TbTmGeI₂ (P3m1, trigonal) by r2SCAN+rVV10 => volume 32 Å³ per atom
Er2Mg2Ru (I4/mmm) by r2SCAN meta-GGA => volume 23 Å³ per atom
Na₃Mn₂InSe₆ (C2/m, monoclinic) by r2SCAN meta-GGA => volume 22 Å³ per atom
Y₂MgPt₄Ge₃ (P4̄m2, tetragonal) by r2SCAN meta-GGA => volume 19 Å³ per atom
Ni₅RhGe₂ (Pbam, orthorhombic) by r2SCAN meta-GGA => volume 12 Å³ per atom
C₆H₂₄F₂N₁₂O₁₀P₂ (P1, triclinic) by r2SCAN+rVV10 => volume 9 Å³ per atom [measured: volume 9.43 Å³/atom (297 K, diffraction)]
AgAuZn (P6̄m2, hexagonal) by r2SCAN meta-GGA => volume 17 Å³ per atom
Ag₂AsSe₅ (P1, triclinic) by r2SCAN+rVV10 => volume 27 Å³ per atom
Al2S2IBr (Cm) by r2SCAN+rVV10 => volume 28 Å³ per atom
hexagonal Rb₂MnF₆ by r2SCAN+U => volume 16 Å³ per atom [measured: volume 15.67 Å³/atom (diffraction)]
TiCo₂Cu (Fm3̄m, cubic) by r2SCAN meta-GGA => volume 12 Å³ per atom
CsPbScCl₆ (P312, trigonal) by r2SCAN+rVV10 => volume 35 Å³ per atom
MoFe3 (Fm-3m) by r2SCAN meta-GGA => volume 13 Å³ per atom
Zn7Ga12Al (R-3) by r2SCAN meta-GGA => volume 18 Å³ per atom
YBiTe3 (P21/m) by r2SCAN+rVV10 => volume 36 Å³ per atom
MgHf₂Zr₃ (P4/mmm, tetragonal) by r2SCAN meta-GGA => volume 23 Å³ per atom